Computed values

Fe2Ni5 (R-3m), (11-20) surface, 3.7 Å film / PBEsol / ⟨dNN⟩ 2.334 Å / z_max − z_min of the slab's atomic positions 2.351 Å / min. internuclear distance 2.268 Å
NaAg3ZrSe4 (P-43m) / r²SCAN+rVV10 / mh* (harmonic average over directions) 0.639 m₀
delafossite ScAgO₂, (112̄0)-oriented surface, film thickness 4.8 Å / HSE06 / calculated band-gap energy 3.47 eV [measured: bulk ScAgO2 (R-3m): optical gap 3.8 eV (powder, diffuse reflectance)]
tetragonal Y₅SnSe₄ (#87), I_Se defect, site fraction 1/12 / MACE-MPA-0 (machine-learned potential) / substitution energy E_sub 2.12 eV
orthorhombic MoMn₂B₄ (#71), (100)-oriented surface, film thickness 6.0 Å / HISS / calculated band-gap energy 0.00 eV
C-type Sc₂O₃ / LDA (remark: doubtful: it includes the strain energy of another functional's geometry) / heat of formation -3.95 eV per atom [measured: formation enthalpy -1909 kJ/mol, or -3.957 eV/atom (cubic)]
monoclinic Ca₂Ag₂CuNi₇ (#6) / SevenNet-0 (machine-learned potential) / volume 14.4 A^3/atom
orthorhombic Pd₅Ag₃ (#65) / r2SCAN / calculated band-gap energy 0.00 eV
hR6-CaSi₂, Hᵢ× defect, supercell size: 24 atoms, chemical potential limit: Si-rich / r2SCAN / formation energy E_f 0.33 eV
monoclinic La₂NiGeO₆ (#12), Al_Ge defect, site fraction 1/4 / r²SCAN+rVV10 (remark: not the ground state) / total magnetic moment per cell 7 μB / largest atomic spin magnetic moment 1.604 μB
monoclinic Sc₆Se₂S₃ (#12), (010)-oriented surface, film thickness 11.0 Å / PBEsol / DOS within ~0.2 eV of EF 0.686 states/eV per atom
tetragonal ScGa₃Al₂N₆ (#115), Zn_Ga defect (site 1 of 2), site fraction 1/12 / r²SCAN+rVV10 (remark: doubtful) / total magnetic moment per cell 0.333 μB / largest atomic spin magnetic moment 0.103 μB
hexagonal La₆AlSb₂ (#189), (101̄0)-oriented surface, film thickness 14.7 Å / PBEsol / vacuum work function 2.85 eV
NaO2Cl (C2/c), (001) surface, 11.4 Å film / HISS / ionization potential 6.45 eV
tetragonal Ba₂Ca₄Bi₃F₂ (#139), V_Bi× defect (9-fold site), 33-atom supercell, referenced to the pure elements / r2SCAN / formation energy E_f 4.18 eV
orthorhombic RbBaBr₃ (#59), Sr_Rb defect, site fraction 1/6 / r²SCAN+rVV10 (remark: doubtful: it includes the strain energy of another functional's geometry) / substitution energy E_sub 0.46 eV
orthorhombic Zr₂RhCo (#63) / PBEsol / volume 16.8 A^3/atom
Hf3Cu4Si2 (P-62m) / r²SCAN+SOC / DOS within ~0.2 eV of EF 0.307 states/eV per atom
Ra2Sn (Fm-3m), (111) surface, 9.8 Å film / SCAN+rVV10 / ionization potential 2.23 eV
tetragonal SrCo₂PAs (#107), (100)-oriented surface, film thickness 3.8 Å / HSE06 (remark: doubtful) / spin polarisation in the vicinity of the Fermi level 34.64 %
triclinic Sn₄Ge₄SeTe₇ (#1), V_Sn× defect (site 1 of 4), cell size N_atoms = 32 / r2SCAN / mean radial displacement of the defect's first coordination shell (positive outward) -0.039 Å / maximum change in position of a host atom 0.419 Å
tetragonal MoGeO₄ (#109), V_Mo× defect, cell size N_atoms = 24 / HSE06 / DOS within ~0.4 eV of EF 0.001 states/eV per atom / total magnetic moment per cell 2 μB / largest atomic spin magnetic moment 0.620 μB
monoclinic Al₃B₃P₄As₂ (#8), In_Al defect (site 1 of 3), site fraction 1/6 / PBEsol / substitution energy E_sub 1.24 eV
orthorhombic MgRh₂Si (#63), (001)-oriented surface, film thickness 10.5 Å / r2SCAN / ⟨dNN⟩ 2.426 Å / z_max − z_min of the slab's atomic positions 9.754 Å / min. internuclear distance 2.277 Å
triclinic Si₇Ge₃Sn₄ (#1), Sn_Ge× defect (next to 4 Sn), 28-atom supercell, referenced to the pure elements / PBEsol / formation energy E_f 0.28 eV
monoclinic Rb₂HOBr (#11), (100)-oriented surface, film thickness 13.1 Å / HSE06 / calculated band-gap energy 4.48 eV
cubic TiRuNiAl (#216), Al_Ni× defect, 32-atom supercell, referenced to the pure elements / r2SCAN / formation energy E_f 0.61 eV
tetragonal Y₂PdIn₈ (#123), Ga_In defect (site 1 of 3), site fraction 1/24 / HSE06 / DOS within ~0.4 eV of EF 0.304 states/eV per atom
BaSr2O3 (Immm) / rigid-ion Morse (force field) / bulk modulus 68 GPa
rhombohedral Mg₂YPd₄Al (#166), (101̄0)-oriented surface, film thickness 5.2 Å / r2SCAN / ⟨dNN⟩ 2.602 Å / z_max − z_min of the slab's atomic positions 4.568 Å / min. internuclear distance 2.474 Å
tetragonal LaTiSnO₆ (#82) / MACE-MPA-0 (machine-learned potential) / volume 13.9 A^3/atom
Ti₃V₂C₅, slab model of the (010) surface, ~8 Å thick, outermost Ti replaced by Ta / BLYP / calculated band-gap energy 0.00 eV